DFT results

Within r2SCAN, the point defect Fe_Al^{×} in ordered FeGa0.5Al0.5 (Fm-3m) (32-atom host supercell) is found to have a D(E) averaged from about 0.4 eV below to about 0.4 eV above EF of 0.949 states/eV per atom, a degree of spin polarisation around EF of -64.56 %, a M_tot per cell of 37.3 μ_B and a maximum local spin moment of 2.836 μ_B.
Within r²SCAN+D4, a (001) slab of ordered Ga0.5Al0.5P (P2_1/m) (12.9 Å thick film) is found to have an ionisation energy of 5.21 eV.
A neutral S vacancy (site 2 of 4) in W2MoVS8 (Imm2) (24-atom cell) was studied in rVV10, where its D(E) averaged from about 0.4 eV below to about 0.4 eV above EF equals 0.251 states/eV per atom.
Within HSE06, Zr4FeNiAs2 (Pm) is found to have a calculated band-gap energy of 0.00 eV.
Within HISS, the (10-11) surface of La4ZnAl2 (R-3m) (8.9 Å film) is found to have a calculated band-gap energy of 0.00 eV.
Within PBEsol, RhScAs (P-62m) is found to have a formation energy from the elements of -1.16 eV/atom.
Within HSE06, In4Ni2LuY (Amm2) is found to have a bulk modulus B0 of 88 GPa.
The point defect Ag_Y in Y2C3N6 (C2/m) (substituted fraction x = 1/6) was studied in AM05 (remark: doubtful), where its M_tot per cell equals 0.431 μ_B and its maximum local spin moment equals 0.084 μ_B.
Within r2SCAN, InAg (P2_1/m) (remark: doubtful: it includes the strain energy of another functional's geometry) is found to have a formation energy from the elements of -0.01 eV/atom.
In3PAs2 (P63mc) was studied in optB88-vdW, where its calculated gap between the highest occupied and lowest unoccupied levels equals 0.000 eV.
Ga4BAs4Sb (R3m) was studied in rev-vdW-DF2 (remark: doubtful: it includes the strain energy of another functional's geometry), where its formation energy from the elements equals -0.04 eV/atom.
The point defect Sb_Hg in HgLiCsTe2 (I-4m2) (substituted fraction x = 1/5) was studied in DD-RSH-CAM, where its calculated largest spacing between adjacent energy levels near the Fermi level equals 0.757 eV, its calculated gap between the highest occupied and lowest unoccupied levels equals 0.571 eV, its M_tot per cell equals 1 μ_B and its maximum local spin moment equals 0.311 μ_B.
Within r2SCAN, a (010) slab of RaS2 (C2/c) (9.6 Å thick film) is found to have an ionisation energy of 4.44 eV.
A 2D sheet of PtSSe (Cm) (2L) was studied in HSE06+D3 (remark: doubtful), where its E_vac − E_CBM equals 4.63 eV.
A (11-20) slab of BiMnCsCl6 (P312) (13.7 Å thick film) was studied in HISS, where its E_vac − E_CBM equals 3.16 eV.
Within LDA, a neutral Hf vacancy in HfZrS2Se2 (P21/m) (24-atom cell, from the pure elements) (remark: doubtful: it includes the strain energy of another functional's geometry) is found to have a formation energy of 6.15 eV.
Within rVV10, the point defect Zn_Mn in L21 GaMnCo2 (substituted fraction x = 1/8) is found to have a D(E) averaged from about 0.4 eV below to about 0.4 eV above EF of 0.771 states/eV per atom, a degree of spin polarisation around EF of 41.67 % and a maximum local spin moment of 2.646 μ_B.
Within PBEsol, CaMn2Bi2 (P21/m) (remark: not the ground state) is found to have a formation energy from the elements of -0.02 eV/atom.
Within PBEsol, the point defect V_Fe^{×} (site 6 of 6) in GaFe14Mn (Cmmm) (32-atom supercell, referenced to the pure elements) is found to have a formation energy of 2.06 eV.
The (100) surface of Al5P4Sb (I-4) (13.3 Å film) was studied in BLYP+D3, where its E_vac − E_CBM equals 3.76 eV.
rock-salt PuSb was studied in HSE06, where its D(E) averaged from about 0.2 eV below to about 0.2 eV above EF equals 1.361 states/eV per atom, its degree of spin polarisation around EF equals 88.51 % and its maximum local spin moment equals 4.996 μ_B. In the lab, PuSb (Fm-3m) shows an ordered moment of 0.75 μB (single crystal, for Pu, neutron diffraction).
The point defect Rh_Nb in NbKO3 (Pm) (substituted fraction x = 1/6) was studied in r2SCAN, where its M_tot per cell equals 2 μ_B and its maximum local spin moment equals 0.864 μ_B.
Within r2SCAN, ZnBeS2 (Pna2_1) is found to have a cell length a of 6.238 Å, a lattice constant b of 7.251 Å and a lattice parameter c of 5.950 Å.
A neutral Au vacancy in K2AuAgO4 (Amm2) (32-atom cell) was studied in HSE06, where its calculated largest spacing between adjacent energy levels near the Fermi level equals 1.004 eV, its calculated gap between the highest occupied and lowest unoccupied levels equals 1.004 eV, its M_tot per cell equals 3 μ_B and its maximum local spin moment equals 0.848 μ_B.